r2SCAN run on TiPtSi (Pnma) finished: lattice constant a = 6.356 Å, lattice constant b = 3.795 Å, lattice constant c = 7.350 Å, density = 10.15 g/cm³, mean distance to the nearest neighbour = 2.470 Å [lab value: a = 6.335, b = 3.801, c = 7.336 Å (powder XRD, on the paper's own axes)]
r2SCAN run on Y2SiTe (C2/m) finished: lattice constant a = 6.031 Å, lattice constant b = 6.032 Å, lattice constant c = 5.994 Å, density = 5.079 g/cm³, mean distance to the nearest neighbour = 2.997 Å, mean distance from Te to its 6 nearest neighbours = 3.010 Å
PBEsol run on epsilon-Ag3Sn (Pmmn) finished: lattice constant a = 4.774 Å, lattice constant b = 5.944 Å, lattice constant c = 5.120 Å, density = 10.11 g/cm³, mean distance to the nearest neighbour = 2.920 Å [lab value: a = 2.99, c = 4.81 Å (on the paper's own axes), density = 9.93 g/cm³ (Cu3Ti type (oP8))]
r2SCAN run on InAl3P3As (Pmm2), (001) biaxial strain, ε = +1.5% finished: lattice constant a = 4.040 Å, lattice constant b = 4.040 Å, lattice constant c = 11.10 Å, density = 3.333 g/cm³, mean distance to the nearest neighbour = 2.425 Å, shortest distance from In to its first shell of neighbours = 2.541 Å